Simulation summary

PBE predicts that MgO2Zn (space group R3m) (+2% biaxial strain in the (0001) plane) has a lattice constant a of 3.336 Å, a lattice constant c of 15.69 Å, a density of 4.008 g/cm³, a mean distance to the nearest neighbour of 2.003 Å, a shortest distance from Zn to its first shell of neighbours of 2.007 Å and a longest distance from Zn to its first shell of neighbours of 2.032 Å.
r2SCAN predicts that Heusler Au2InLu (+3% biaxial strain in the (001) plane) has a density of states within about 0.2 eV of the Fermi level of 0.374 states/eV per atom, a mean Fermi velocity of 9.052 10⁵ m/s, an energy relative to the unstrained cell of 6.483 meV/atom and a mean in-plane stress, positive in tension of 2.084 GPa.
PET-MAD-S 1.6 (machine-learned potential) gives B2 AgLa a shear modulus (Hill average) of 8.32 GPa, a Young's modulus (Hill average) of 23.67 GPa, an elastic constant C11 of 55.03 GPa, an elastic constant C12 of 49.35 GPa, an elastic constant C44 of 16.44 GPa and a Poisson's ratio (Hill average) of 0.423. Measurements on it find a C11 of 60.3 GPa (270 K, elastic constant measurement), a C12 of 43.2 GPa (270 K, elastic constant measurement) and a C44 of 20.9 GPa (270 K, elastic constant measurement).
LDA gives TaZr (space group P4/mmm) a volume of 19.1 Å³ per atom.
PBE predicts that AuNi7 (space group P4/mmm) (-4.5% biaxial strain in the (001) plane, other dimensions held) has a density of states within about 0.2 eV of the Fermi level of 1.640 states/eV per atom, a spin polarisation near the Fermi level of -77.49 %, a largest spin moment on one atom of 0.622 μB, an energy relative to the unstrained cell of 68.17 meV/atom and a mean in-plane stress, positive in tension of -23.09 GPa.
PBE gives PdFePt3Ni3 (space group P-4m2) a net moment of 0.82 μB per atom.
LAK gives O6SnSr2Ta (space group P4/mmm) (at 5 GPa) a density of states within about 0.2 eV of the Fermi level of 0.344 states/eV per atom.
r2SCAN predicts that Cu2O2Sr (space group I41/amd) (+1% biaxial strain in the (110) plane) has a calculated smallest direct gap of 2.061 eV. Experiment gives unstrained Cu2O2Sr (tetragonal, I41/amd) a band gap of 3.3 eV (direct).
WC gives FeS4Ta (space group P-6m2) (+4.5% biaxial strain in the (0001) plane, other dimensions held) a net moment of 0.28 μB per atom.
PBE gives Ge3Si7 (space group Cm) (-0.8% uniaxial strain along [010]) a lattice constant a of 20.43 Å, a lattice constant b of 3.900 Å, a lattice constant c of 5.566 Å, a density of 3.227 g/cm³, a mean distance to the nearest neighbour of 2.386 Å and a shortest distance from Ge to its first shell of neighbours of 2.417 Å.
PBE predicts that O5Ta2 (space group Cmmm) (+3% uniaxial strain along [100], other dimensions held) has a mean distance to the nearest neighbour of 1.971 Å, a shortest distance from Ta to its first shell of neighbours of 1.933 Å and a longest distance from Ta to its first shell of neighbours of 2.222 Å.
PBEsol predicts that Ba2O6TiZr (space group P4/mmm) (-0.5% uniaxial strain along [001]) has a volume of 13.6 Å³ per atom.
MS2 predicts that a 2D form of CoTe2 has a work function of 5.38 eV.
LDA predicts that Ag3CuIn4 (space group Pmm2) (+0.75% biaxial strain in the (001) plane) has a density of states within about 0.2 eV of the Fermi level of 0.353 states/eV per atom.
PBE gives wurtzite GaN (space group P63mc) (+2% biaxial strain in the (0001) plane) a hole mass (harmonic mean over directions) of 0.336 m_e, an energy relative to the unstrained cell of 11.23 meV/atom and a mean in-plane stress, positive in tension of 7.381 GPa. Experimentally, unstrained GaN (hexagonal, P63mc) has a hole mass of 0.6 m_e (298 K).
PBE predicts that CuMg6Sn (space group Amm2) (+1% biaxial strain in the (001) plane) has a volume of 21.5 Å³ per atom.